Simulation summary

[derived from the RPA on the spins' coupling (on r2SCAN+U's orbitals)] LiCrSi₂O₆ pyroxene [C2/c] (remark: too small to rank the orders): ΔE_RPA = E(FM) − E(lowest antiparallel order) = 2 meV per magnetic atom
[r2SCAN] Ca2ZnGa3 [Cm]: elastic shear modulus = 42 GPa, Young's modulus E = 101 GPa
[derived from G0W0 from HSE06] Cs2Ta3Br9 [C2/m]: ΔE_g (G₀W₀ − HSE06) = 1.01 eV
[r2SCAN] AlNbO₄(201) slab [C2/m]: valence band maximum below the vacuum level = 7.3 eV
[HSE06] Be2TeSe [I-42d]: calculated VBM–CBM gap = 3.0 eV
[r2SCAN] Zr₂Ru₅Si₃(150) slab [Cmc2₁]: work function = 4.2 eV
[AFQMC on cohesion (with the RPA's size correction)] MgO [Fm-3m]: AFQMC atomization energy per atom = 5.18 eV/atom, relative correlation contribution to the cohesive energy = 30 % [experiment: cohesive energy 5.165 eV per atom (rocksalt (B1))]
[r2SCAN] orthorhombic YCrO₃: largest atom-resolved magnetic moment = 2.34 μ_B, saturation magnetisation μ_0M_s = 0.00 T, energy gain of the FM state over the most stable alternative spin configuration = -34 meV per magnetic atom [experiment: ordered moment 3 μB (orthorhombic perovskite, for Cr, neutron diffraction)]
[r2SCAN+rVV10] CuAu-I ordered InGaAs₂(001) slab [P-4m2]: γ_surf = 0.9 J m-2
[PBEsol+DMFT at 600 K] CoTiO₃ [R-3], double counting: following, bands: pbesol, kelvin: 600: share of the density of states projected onto magnetic ions at the poorer gap edge in dynamical mean-field theory (0 if there is no gap or a wide band sets it) = 6 %
[r2SCAN] MnPd₅Zn₂ [I4/mmm]: E_f = -0.5 eV/atom
[r2SCAN] Rh5Ga2As [Pbam]: bulk modulus B_0 = 204 GPa
[r2SCAN+rVV10] MgCdSe₂ [P-4m2]: E_f = -1.1 eV/atom
[PBEsol+DMFT at 600 K with a fixed double counting] HfCoSi [Pnma]: share of the density of states projected onto magnetic ions at the poorer gap edge in dynamical mean-field theory (0 if there is no gap or a wide band sets it) = 0.00 %, mean long-time local moment on cobalt in dynamical mean-field theory = 0.20 μ_B
[r2SCAN] In₂MoO₄(TeO₃)₂ [P2₁/c]: bulk modulus B_0 = 45 GPa
[r2SCAN+rVV10] RbK₂Au₃Sb₂(0001) slab [R-3m]: γ_surf = 0.3 J m-2
[r2SCAN] CaZn₂P₂(10-11) slab [P-3m1]: valence band maximum below the vacuum level = 4.0 eV [experiment: CaZn2P2 (P-3m1): ionisation energy 5 eV (powder, photoelectron yield spectroscopy)]
[the RPA on a reaction (on r2SCAN's orbitals)] IrSbS [Pca21]: energy released by reactive uptake of O₂ in the random-phase approximation = 3.52 eV per molecule
[r2SCAN] K₂NaAlP₂(010) slab [Ibam]: valence band maximum below the vacuum level = 1.9 eV
[PBEsol+DMFT at 600 K with a fixed double counting] Rh₂Al₉ [P2₁/c]: share of the density of states projected onto magnetic ions at the poorer gap edge in dynamical mean-field theory (0 if there is no gap or a wide band sets it) = 0.00 %
[r2SCAN] Al₂VO₅(001) slab [C2/c]: γ_surf = 1.6 J m-2
[r2SCAN+U] Magnéli phase V5O9 [P-1]: calculated VBM–CBM gap = 0.0 eV [experiment: band gap 0.2 eV]
[r2SCAN+U] 9R-BaMnO₃ [R-3m]: ρ_calc = 6.15 g cm⁻³, formation energy ΔE_cp relative to the most competing phases = -27 meV/atom [experiment: BaMnO3 (β, hexagonal, P63/mmc): density 6.07 g/cm³ (pycnometry)]
[HSE06] Rb₇O₃F [Cmcm]: calculated VBM–CBM gap = 2.3 eV